We ran GGA-PBE on tetragonal CeC2 (space group I4/mmm) and found that its magnetization M is 0.00 μB/atom. We ran r2SCAN meta-GGA on L12 lanthanum tristannide and found that its bulk modulus is 59 GPa, its shear modulus G is 24 GPa and its modulus of elasticity in tension is 64 GPa. Measurements on it find a bulk modulus of 51.5 GPa (295 K, from elastic constants of the neutron phonon dispersion) and a Young's modulus of 64 GPa (nanoindentation). We ran r²SCAN+rVV10 on Rb2La3AsS4 (space group R-3m, #166) (remark: the crystal is unstable) and found that its ΔE_rxn for S(s) loss is 3.59 eV per S atom. When LaIrH6 (space group F-43m) is calculated with HSE06 hybrid DFT, the theoretical min. direct gap is 4.63 eV. We ran r2SCAN meta-GGA on the (110) surface of W4CoOs (space group I422) (no spin) and found that its surface energy is 3.25 J/m^2. When K2HgFe2O5 (space group P2/c, #13) is calculated with r²SCAN+U, the magnetization M is 0.00 μB/atom. When LaCdAsO (space group P4/nmm, #129) is calculated with r²SCAN+rVV10, the crystal density is 6.95 g cm⁻³, the formation energy with respect to competing phases is -96 meV/atom and the cohesive energy E_c is 4.91 eV per atom. When Be2ZnAs2 (space group P-3m1, #164) is calculated with r2SCAN meta-GGA, the mean atomic volume is 15.3 Å³ per atom. When sodium chromate (space group Cmcm, #63) is calculated with r²SCAN+U, the formation energy is -2.00 eV per atom. In experiments on Na2CrO4 (Cmcm), the formation enthalpy is -319.8 kcal/mol (298 K). We ran GGA-PBE on C40 niobium disilicide and found that its mean atomic volume is 14.7 Å³ per atom. When it is measured, the volume is 14.60 Å³/atom (diffraction). When LiLuO2 (space group Pmmn, #59) is calculated with PBE0, the theoretical electronic band gap is 6.64 eV. We ran r2SCAN meta-GGA on Lu3Rh3As2 (space group P-62m, #189) and found that its crystal density is 11.05 g cm⁻³, its formation energy with respect to competing phases is -14 meV/atom, its cohesive energy E_c is 5.56 eV per atom and its DOS(E_F) is 0.27 per eV per atom. We ran r2SCAN meta-GGA on lithium cobalt oxide (space group Pmma, #51) and found that its mean atomic volume is 8.0 Å³ per atom. Measurements on LiCoO2 (R-3m) find a volume of 8.06 Å³/atom (diffraction). When KMnF3 (space group Cmcm) is calculated with HSE06 hybrid DFT, the lowering of the HSE06 energy gap when all spins are set parallel is 0.81 eV and the FM-state bandgap (HSE06) is 4.43 eV. We ran r²SCAN+U on NiCo(TeO3)2 (space group P3) and found that its highest magnetic moment on any atom is 2.60 μ_B, its magnetization is 0.00 T and its energy gain of the FM state over the most stable alternative spin configuration is -1 meV per magnetic atom. When Ba2SrY4O9 (space group R3c, #161) is calculated with r2SCAN meta-GGA, the magnetization M is 0.00 μB/atom. We ran r2SCAN meta-GGA on Cs2SiF6 (space group P-3m1) and found that its crystal density is 4.32 g cm⁻³ and its cohesive energy E_c is 4.65 eV per atom. We ran r²SCAN+rVV10 on WAsTe (space group R-3m, #166) and found that its magnetization M is 0.00 μB/atom. When Rb2Ag2GeS4 (space group Fddd, #70) is calculated with HSE06 hybrid DFT, the theoretical electronic band gap is 2.93 eV. When KCu2O4 (space group Fmmm, #69) is calculated with r2SCAN meta-GGA, the mean atomic volume is 15.3 Å³ per atom. When GaCrF6 (space group R-3) is calculated with r2SCAN meta-GGA, the highest magnetic moment on any atom is 2.40 μ_B, the magnetization is 0.38 T and the energy gain of the FM state over the most stable alternative spin configuration is 1 meV per magnetic atom. When NaCa2IO6 (space group P2_1/c, #14) is calculated with r2SCAN meta-GGA, the formation energy is -1.98 eV per atom. We ran GGA-PBE on Cs2KMnF6 (space group I4/mmm, #139) and found that its magnetization M is 0.40 μB/atom. When LuHf3Ti2 (space group P-62m, #189) is calculated with r2SCAN meta-GGA, the formation energy is 0.07 eV per atom. We ran r²SCAN+U on ordered Cs0.5K0.5VCl3 (space group P-6m2, #187) and found that its highest magnetic moment on any atom is 2.45 μ_B, its magnetization is 0.00 T and its energy gain of the FM state over the most stable alternative spin configuration is -110 meV per magnetic atom. When Ba2TaMoO6 (space group Fm-3m, #225) is calculated with HSE06 hybrid DFT, the formation energy is -2.81 eV per atom. When MnCu4In (space group P63mc) is calculated with r2SCAN meta-GGA, the mean atomic volume is 13.7 Å³ per atom. We ran GGA-PBE on lithium metaborate (space group Pmc2_1, #26) and found that its crystal density is 2.80 g cm⁻³, its formation energy with respect to competing phases is 80 meV/atom and its cohesive energy E_c is 5.83 eV per atom. When LiBO2 (P21/c) is measured, the density is 2.18 g/cm³. When TlAu3Se2 (space group P-3m1, #164) is calculated with vdW-DF-cx, the formation energy is -0.04 eV per atom. We ran PBEsol+DMFT at 600 K with a fixed double counting, paramagnetic on Mn8Ni6Si3 (space group Pm-3m, #221) (double counting: fixed, kelvin: 600) and found that its energy gap from paramagnetic DMFT is 0.0 eV, its largest long-lived local moment along one axis in paramagnetic DMFT is 3.2 μ_B and its largest single-axis instantaneous local moment from dynamical mean-field theory is 3.44 μ_B. We ran PBE against the same structure on α-NaOH (space group Cmcm) (compare: structure) and found that its PBE energy above the lower-lying structure in the trial's report is -7 meV/atom. We ran r2SCAN meta-GGA on Lu2InAl2 (space group P4/mbm, #127) and found that its mean atomic volume is 22.1 Å³ per atom.